Computed values

Formula & Symmetry & Case & Functional & Remark & Volume [Å³/atom] & experimental value \\
\hline
monoclinic MgZn$_7$O$_8$ & Cm & - & GGA-PBEsol & - & 11.9 & - \\
PdAuAg2 & Pmm2 & -1% biaxial strain in the (001) plane & EAM (force field) & - & 16.2 & - \\
rhombohedral NbTaC$_2$ & R$\bar{3}$m & - & GGA-PBE & - & 11.3 & - \\
8H-SiC & P63mc & - & PET-OMat-S (machine-learned potential) & - & 10.5 & volume = 10.34 Å³/atom (8-layer polytype, diffraction) \\
Mg2SSe & P3m1 & - & LAK & - & 24.5 & - \\
orthorhombic CuZr & Cmcm & - & PET-OMat-S (machine-learned potential) & - & 17.5 & - \\
rutile-type zirconia & P4$_2$/mnm & - & rigid-ion Morse (force field) & - & 12.8 & ZrO2 (P21/c): volume = 11.73 Å³/atom (298 K, diffraction) \\
tetragonal Pb$_2$HfTiO$_6$ & P4/mmm & - & GGA-PBE & - & 13.5 & - \\
rhombohedral KScO$_2$ & R$\bar{3}$m & - & SevenNet-0 (machine-learned potential) & - & 14.0 & - \\
trigonal GaAl$_5$P$_6$ & P3m1 & - & PET-OMAD-S (machine-learned potential) & - & 20.4 & - \\
monoclinic Zr$_6$TiGeO$_{16}$ & C2 & - & MACE-MPA-0 (machine-learned potential) & - & 11.5 & - \\
trigonal In$_2$GaAlO$_4$ & P$\bar{3}$1m & - & MACE-MPA-0 (machine-learned potential) & - & 12.9 & - \\
wurtzite aluminum nitride & - & - & revPBE+D3(BJ) & - & 10.3 & volume = 10.43 Å³/atom (diffraction) \\
cubic CsRbIn$_2$Cl$_6$ & F$\bar{4}$3m & - & GGA-PBEsol & - & 32.0 & - \\
tetragonal MgSnZn$_2$O$_4$ & P$\bar{4}$2m & at 4 gigapascals & GGA-PBE & - & 13.5 & - \\
Pt3Fe2Ni & Pmm2 & - & GGA-PBEsol & - & 13.3 & - \\
orthorhombic lanthanum diantimonide & Cmce & - & PBE+D3(BJ) & - & 30.1 & - \\
trigonal CaMg$_2$Bi$_2$ & P$\bar{3}$m1 & - & PBE+D3(BJ) & - & 29.5 & volume = 29.57 Å³/atom (173 K, diffraction) \\
trigonal Mo$_2$SSe$_3$ & P3m1 & - & PET-OMat-S+D3(BJ) (machine-learned potential) & - & 19.1 & - \\
NiAgCu2 & I-4m2 & -2.4% uniaxial strain along [110] & GGA-PBEsol & - & 12.3 & - \\
orthorhombic ZrGe$_3$O$_8$ & C222 & -2% (100) biaxial strain & GGA-PBE & - & 11.9 & - \\
orthorhombic MgZrTiO$_5$ & Amm2 & - & CHGNet 0.3.0 (machine-learned potential) & - & 12.8 & - \\
orthorhombic IrGe & Pnma & +1% (001) biaxial strain & TPSS & - & 15.8 & unstrained IrGe (Pnma): volume = 15.37 Å³/atom (diffraction) \\
monoclinic BST50 & Pm & - & rigid-ion Morse (force field) & doubtful & 12.4 & - \\